First-principles data

formula  space group  case  experimental value  theory  remark  theoretical band-gap energy [eV]
Sc3CuO6  P-1  -1.5% biaxial strain in the (010) plane  -  DFT-HSE06  -  2.35
In5GaAl2O12  P1, triclinic  +1% (100) biaxial strain  -  DD-r2SCANH  -  4.48
Ta5Ru  P4/mmm, tetragonal  -  -  DFT-HSE06  -  0.00
Ta2O5  Cmmm, orthorhombic  -  Ta2O5 (phase not stated): band gap = 3.9 eV  TASK  -  3.20
MAX-phase Ti2AlN  -  -  band gap = 0 eV (MAX phase, a metal, no gap)  HLE17  -  0.00
ZrAuIn  P-6m2, hexagonal  -  -  DFT-HSE06  -  0.00
Al3P2As  I-4m2, tetragonal  +0.5% (001) biaxial strain  -  DFT-HSE06  -  2.18
VRuGa  I4mm, tetragonal  -  -  DFT-PBEsol  -  0.00
L12 VIr3  -  at 9 GPa  -  HSE12+SOC  -  0.00
InScMo2O8  P-3m1, trigonal  with the lattice vectors of InAlMo2O8  -  DSH  -  3.94
stannite Cu2ZnSnSe4  -  under uniaxial strain of -0.8% in the [110] direction  unstrained Cu2ZnSnSe4 (I-4): band gap = 1.05 eV (single crystal, electrolyte electroreflectance)  HISS  -  1.21
NiSnF6  R-3  -  -  LAK  -  3.32
SrAg2SiSSe3  P1, triclinic  -  -  GW (G0W0@r2SCAN)  -  1.34
K2NaCaF6  Fm-3m, cubic  at 6 GPa  -  DFT-PBEsol  -  0.00
Y2RuAl  P4/mmm  -  -  DFT-HSE06  -  0.00
BaCu2GeS4  P3121  +0.8% biaxial strain in the (0001) plane  unstrained BaCu2GeS4 (P3121): band gap = 2.49 eV (UV-vis diffuse reflectance)  DFT-HSE06  -  2.37
Sc2S3  Pbcn, orthorhombic  -  Sc2S3 (Fddd): band gap = 2.78 eV  GLLB-SC  -  2.75
TiNi3  Fmmm, orthorhombic  -  -  AM05  -  0.00
InBN2  P-4m2, tetragonal  at 1.5 GPa  -  HSE06@PBE  -  1.98
CoNiB2  Amm2, orthorhombic  -  -  HSE12s  -  0.00
SnSi7  I-42m  -  -  DFT-HSE06  -  1.02
InSb3STe5  Cm, monoclinic  -  -  HSE06+D3(BJ)  -  0.60
Ti2Nb2SeS  Imma, orthorhombic  -  -  HSE12s  -  0.00
In2Ga4PSb5  P3m1, trigonal  with the lattice vectors of In2Ga4PAs5  -  DFT-r2SCAN  doubtful: the gap is so narrow that the bands may be crossed or inverted  0.03
BaAuAgSn2  F222, orthorhombic  -  -  DFT-PBEsol  -  0.00
MgZrAg  P4/nmm, tetragonal  -  -  r2SCAN-L  -  0.00
In4As2PSb  I-4, tetragonal  +2% (001) biaxial strain  -  DFT-PBEsol  -  0.00
Ge3As4  P-43m, cubic  -  -  WC  -  0.00
Ba4AsCl5  Immm, orthorhombic  -  -  DFT-PBEsol  -  1.47
FePt2Ni  P4/mmm, tetragonal  +1% (001) biaxial strain  -  DFT-HSE06  -  0.00
Rb2CdF2Cl2  I4/mmm, tetragonal  at 1.5 GPa  -  DFT-r2SCAN  -  4.55
Li2PtO2  Immm  on the lattice of Li2NiO2  -  DFT-HSE06  -  2.53